Computed values

Formula, Space group, System, expt., Functional, Remark, Result
TiNb3CN3, P3m1, "(0001) biaxial strain, ε = -0.8%", -, r²SCAN, -, "density of states within about 0.2 eV of the Fermi level 0.410 states/eV per atom; energy relative to the unstrained cell 1.458 meV/atom; mean in-plane stress, positive in tension -2.606 GPa"
orthorhombic SrCuO2, -, uniaxial [010] strain of -1%, -, HISS, -, "largest spin moment on one atom 0.765 μB; energy relative to the unstrained cell 0.608 meV/atom; uniaxial stress, positive in tension -1.437 GPa"
TaW3Mo4Ru4Pt4, Immm, -4.5% biaxial strain in the (001) plane, -, MVS, -, density of states within about 0.4 eV of the Fermi level 0.662 states/eV per atom
CdHgSSe, I-4m2, -, -, GGA-PBEsol, -, theoretical band gap 0.00 eV
CsCu2Br3, Cmcm, -, "optical gap = 3.89 eV (powder, photoluminescence excitation peak at room temperature)", HSE03, -, theoretical smallest direct gap 3.201 eV
La8Y2Sb2SeS3, C2/m, -, -, PET-OMat-S (machine-learned potential), -, formation energy -1.14 eV/atom
Li4CaBi2, R-3m, -, -, LDA, -, electron effective mass 0.32 m_e
Rh5PtNi4, P3m1, uniaxial [0001] strain of -1.2%, -, GGA-PBEsol, -, volume 12.6 Å³/atom
Ni10HgAu, C2/m, shear strain of +2.25% between the [010] and [100] directions, -, HSE12s, "doubtful: the cells may be in different spin or electronic states, so their differences needn't come from the stated change", magnetic moment 0.73 μB/atom
Ba2CrNbO6, Fm-3m, "uniaxial strain ∥ [111]: +1.6%, transverse dimensions constant", -, r2SCAN+rVV10, not the ground state, electron effective mass 0.62 m_e
Ti3Co2PtSi3, Cm, uniaxial [001] strain of +1%, -, CHGNet 0.3.0 (machine-learned potential), -, volume 15.1 Å³/atom
CoV, Pm-3m, "uniaxial strain ∥ [110]: +1%, transverse dimensions constant", -, LDA, -, magnetic moment 0.82 μB/atom
Ti3NbCo4, R-3m, -, -, GGA-PBEsol, -, magnetic moment 0.08 μB/atom
ZrTeSe4, C2/m, "(100) biaxial strain, ε = -3%", -, LDA, -, "energy relative to the unstrained cell 17.78 meV/atom; mean in-plane stress, positive in tension -3.880 GPa"
Ge5Si2, R3m, -, -, r²SCAN, -, lattice constant a 3.960 Å; lattice constant c 67.86 Å; density 4.533 g/cm³; mean distance to the nearest neighbour 2.412 Å; shortest distance from Ge to its first shell of neighbours 2.396 Å; longest distance from Ge to its first shell of neighbours 2.459 Å
PbSnO3, I4/mcm, -, PbSnO3 (Fd-3m): volume = 15.39 Å³/atom (diffraction), rMS-RPBEl, -, volume 13.9 Å³/atom
ZrRh4Ga3, R-3m, -, -, PET-MAD-S 1.6 (machine-learned potential), -, formation energy -0.82 eV/atom
Cs3AuGe4, Pmmn, "+2.4% biaxial strain in the (001) plane, other dimensions held", -, GGA-PBEsol, doubtful, hole mass (harmonic mean over directions) 0.346 m_e
Na2TiWN4, I-4, -, -, HSE, -, theoretical smallest direct gap 3.549 eV; shear modulus (Hill average) 39.58 GPa; Young's modulus (Hill average) 100.7 GPa; elastic constant C11 132.0 GPa; elastic constant C12 33.31 GPa; elastic constant C13 58.25 GPa
Zr4TiTaN6, Amm2, -, -, WC, -, density of states within about 0.4 eV of the Fermi level 0.338 states/eV per atom
In3P2As, P-4m2, P-4m2 order with 44% unlike pairs, -, GFN1-xTB (tight binding), -, volume 27.0 Å³/atom
BaYFe2O5, P4/mmm, -, -, OFR2, not the ground state; doubtful: it includes the strain energy of another functional's geometry, formation energy -2.32 eV/atom
Hf6CoGa2, P-62m, at 8 GPa, -, r²SCAN, -, reflectance at 589 nm 47.65 %; refractive index at 589 nm 3.234; extinction coefficient at 589 nm 2.604; refractive index at 193 nm 1.646; extinction coefficient at 193 nm 2.230
NpH2, Fm-3m, -, -, HSE, not the ground state; doubtful: the cell's symmetry or starting geometry may have kept it from a lower structure, density of states within about 0.2 eV of the Fermi level 0.407 states/eV per atom; spin polarisation near the Fermi level 53.94 %
TiTaCr2N4, Pmm2, at a pressure of 4.5 GPa, -, HSE, doubtful, theoretical band gap 0.00 eV
HgZnSe2, Cm, uniaxial [11-20] strain of +0.75%, -, Stillinger-Weber (force field), -, volume 25.3 Å³/atom
Sr2BiNbO6, C2/m, with the lattice vectors of Ba2BiNbO6, -, r²SCAN, -, elastic Debye temperature 351.5 K
Fe3Ir, P4/mmm, +1.2% biaxial strain in the (001) plane, -, PET-OMat-S (machine-learned potential), -, "energy relative to the unstrained cell 2.692 meV/atom; mean in-plane stress, positive in tension 2.800 GPa"
Ta2Rh2In, I4/mmm, -, -, PBEsol+DMFT, -, largest lasting moment of a d shell in the paramagnet 0.095 μB; largest instantaneous moment of a d shell 1.214 μB; mass enhancement of the quasiparticles 1.085
IrTeBr, P3m1, -, -, vdW-DF, -, elastic constant C13 13.48 GPa; elastic constant C33 23.98 GPa; elastic constant C44 7.04 GPa; Poisson's ratio (Hill average) 0.278
BeZnSn2As4, I-4, -, -, r²SCAN, -, hole mass (harmonic mean over directions) 0.127 m_e
Hf4Zr2FeAs2, Amm2, uniaxial [010] strain of -1%, -, GGA-PBEsol, -, volume 18.3 Å³/atom